Computed values

## reidite (ZrSiO4) in I41/a, +1.6% biaxial strain in the (001) plane
r2SCAN results
lowest ω_opt(Γ) (< 0 if imaginary): 197.1 1/cm

## Mg2CoAg in P4/mmm
r2SCAN results
remark: doubtful: a missing or small moment may come from starting with too little spin, or none; without LO-TO splitting
maximum zone-center phonon frequency (no LO-TO splitting): 329 1/cm

## Ca₂LaSi₆ in P6/mmm, no. 191
r2SCAN results
formation energy from the elements: -0.4 eV atom⁻¹

## La2CoGa in R3m
PBEsol results
average band velocity magnitude at E_F: 2.202 10⁵ m/s
Voigt–Reuss–Hill shear modulus: 15.89 GPa
Young's modulus E in the Hill approximation: 41.67 GPa
C11: 85.31 GPa
C12: 60.85 GPa
C13: 28.15 GPa

## pyrite-type GeO₂
HSE06 results
calculated band gap E_g: 3.2 eV
measured: GeO2 (rutile, P42/mnm): band gap = 4.68 eV (10 K, optical absorption)

## Ga₄AsBi₃ in P4̄3m, no. 215
PBEsol results
VRH Poisson's ratio: 0.289
v_L (polycrystal): 3.326 km s⁻¹
S-wave velocity of the polycrystalline material: 1.813 km s⁻¹
Debye characteristic temperature from elastic data: 195.3 K

## CsHgBiF6 in P312
HSE06 results
calculated band gap E_g: 4.9 eV

## WCoCu in Imm2
r2SCAN results
formation energy from the elements: 0.3 eV atom⁻¹